LDA predicts that InGaSSe in P3m1 has an effective mass of electrons of 0.11 m₀.
MACE-MPA-0 (machine-learned potential) predicts that the (110) facet of chalcopyrite MgSiP2 in I-42d, No. 122 (12.2 Å film) has a surface energy per unit area of 0.87 J m⁻².
r²SCAN+D3(BJ)-ATM gives an isolated sheet of Al1 Ga2 Li3 S6 in C2, No. 5 (2 layers) a cleaving energy of 0.25 J m⁻².
PBEsol predicts that the neutral platinum vacancy (VPt) in L12 MnPt3 (32-atom cell, Mn-rich) (remark: doubtful: it includes the strain energy of another functional's geometry) has a defect formation enthalpy ΔH_f of 1.93 eV.
PBEsol predicts that the (010) surface of GaAlAs2 in Cm (4.0 Å film) has a surface energy per unit area of 0.59 J m⁻².
PBEsol gives ReNCl4 in I4 a calculated largest gap near E_F of 1.289 eV and a calculated E_LUMO − E_HOMO of 0.931 eV.
Experiment gives bulk Al4C3 (R-3m) a band gap of 3.0 eV (approximate value). HSE06 gives the (11-20) facet of rhombohedral Al4C3 in R-3m, No. 166 (6.7 Å film) a calculated VBM–CBM gap of 2.24 eV.
r2SCAN predicts that Ge1 Pt6 Si2 in P-6, No. 174 has a density of states within about 0.4 eV of the Fermi energy of 0.218 states/eV per atom.
In experiments on Ge (Fd-3m), a = 5.66 Å (298 K) and the density is 5.33 g/cm³ (300 K, intrinsic). PBE gives alpha-Ge an a of 5.760 angstrom, a ρ of 5.049 g/cm^3, a ⟨d_NN⟩ of 2.494 angstrom and a minimum pair distance r_min (H atoms omitted) of 2.494 angstrom.
SevenNet-l3i5 (machine-learned potential) gives a substitutional arsenic impurity at the phosphorus site (AsP) in Ga1 In1 P2 in C2/m, No. 12 (1 in 18) an energy of substitution of -0.91 eV.
PBE predicts that the neutral oxygen vacancy (VO) (next to 1 Mo) in Mo1 O6 W1 in P4/nmm, No. 129 (32-atom cell) (remark: doubtful) has a net spin magnetisation per cell of 0.220 Bohr magnetons and a largest local spin magnetic moment μ_spin of 0.033 Bohr magnetons.
MS2 gives a substitutional sulfur impurity at the nitrogen site (SN) (site 1 of 8) in Mo1 N2 W1 in P3m1, No. 156 (12.5% S) a density of states within about 0.4 eV of the Fermi energy of 0.459 states/eV per atom.
PBEsol gives neutral hafnium on the tin site (HfSn) in Hf1 O4 Sn1 in Cmmm, No. 65 (24-atom cell) an average displacement of first-nearest-neighbor atoms away from the defect site of 0.001 angstrom and a max. displacement of host atoms of 0.007 angstrom.
PBE predicts that the (110) facet of B1 NbC (11.0 Å film) has a density of states within about 0.2 eV of the Fermi energy of 0.393 states/eV per atom.
r²SCAN+SOC predicts that the neutral titanium vacancy (VTi) in N2 Ta1 Ti1 in P-3m1, No. 164 (36-atom cell, from the pure elements) (remark: doubtful: it includes the strain energy of another functional's geometry) has a defect formation enthalpy ΔH_f of 2.72 eV.
r2SCAN gives TiCrN2 in P4/mmm a magnetic moment of 0.63 μB/atom.
r²SCAN+rVV10 gives an isolated sheet of Mo1 S6 Ta1 W1 in Cm, No. 8 (2 layers) a density of states within about 0.2 eV of the Fermi energy of 0.289 states/eV per atom.
PBEsol predicts that a substitutional lead impurity at the aluminum site (PbAl) (site 2 of 2) in Al2 In1 P3 in P3m1, No. 156 (1 in 8) has an a of 4.011 angstrom, a length of lattice vector c of 9.782 angstrom, a doped-site bond distance d_avg, averaged over the 4 nearest neighbours of 2.673 angstrom and a relative change in volume per atom of 3.131 %.
LDA gives Sb substituting for Si in β-tin Si in I41/amd (1 in 48) a density of states within about 0.4 eV of the Fermi energy of 0.383 states/eV per atom.
rigid-ion Morse (force field) predicts that the (0001) surface of ilmenite-type ZnSnO3 in R-3 (9.4 Å film) has a surface energy per unit area of 0.88 J m⁻².
MACE-MPA-0 (machine-learned potential) predicts that neutral iridium on the silicon site (IrSi) (6-fold site) in Ir1 Si2 Ti1 in P21/m, No. 11 (32-atom cell, from the pure elements) has a defect formation enthalpy ΔH_f of 0.37 eV.
PBE predicts that the neutral arsenic vacancy (VAs) in As3 Ga4 P1 in P-43m, No. 215 (32-atom cell) has an average displacement of first-nearest-neighbor atoms away from the defect site of -0.231 angstrom and a max. displacement of host atoms of 0.246 angstrom.
rSCAN predicts that Zr substituting for Ba in Ba3C in P63/mcm (16.7% Zr) has a density of states within about 0.4 eV of the Fermi energy of 0.926 states/eV per atom.
PBE predicts that a substitutional carbon impurity at the nitrogen site (CN) (site 2 of 8) in Ge1 N8 Si5 in Pm, No. 6 (1 in 16) has an a of 7.812 angstrom, a length of lattice vector b of 2.960 angstrom, a length of lattice vector c of 7.832 angstrom, a doped-site bond distance d_avg, averaged over the 3 nearest neighbours of 1.831 angstrom and a relative change in volume per atom of 1.446 %.
PBEsol predicts that a neutral thorium self-interstitial (Th_i) in Cr2 Si2 Th1 in I4/mmm, No. 139 (25-atom cell) has a max. displacement of host atoms of 0.878 angstrom.
In the lab, bulk InN (zincblende, F-43m) shows a band gap of 0.61 eV (direct). PBEsol predicts that the (110) facet of cubic InN (7.1 Å film) has a calculated VBM–CBM gap of 0.65 eV.
SCAN predicts that a sheet of Al2Ga2TeSeS2 (remark: doubtful) has a CBM depth below vacuum of 4.01 eV.
PBE+D3(BJ) gives the (11-20) facet of Al1 Cu2 Ga1 O4 in P-3m1, No. 164 (7.4 Å film) a calculated minimum vertical band gap of 0.971 eV.
PBE+rVV10L predicts that Li4RhH4 in I4/m (remark: doubtful: it includes the strain energy of another functional's geometry) has a ΔH_f of -0.41 eV/atom.
PBEsol predicts that Ca1 Mg1 O4 in P21/c, No. 14 has a harmonic average of the effective mass of holes over crystal directions of 1.931 m₀, a modulus of rigidity (Hill average) of 42.72 GPa, a Hill-averaged Young's modulus of 114.0 GPa, a Poisson's ratio (Hill) of 0.334 and an isotropic aggregate V_P of 7.297 km/s.
PBE gives the (010) facet of C1 Hf1 N2 Zr2 in Imm2, No. 44 (4.6 Å film) a density of states within about 0.2 eV of the Fermi energy of 0.468 states/eV per atom.
Experiment gives bulk SiO2 (P42/mnm) an optical gap of 8.75 eV (single crystal, 290 K, optical absorption threshold). HSE06@PBE predicts that the (100) facet of stishovite (SiO2) (12.6 Å film) has a calculated VBM–CBM gap of 6.74 eV.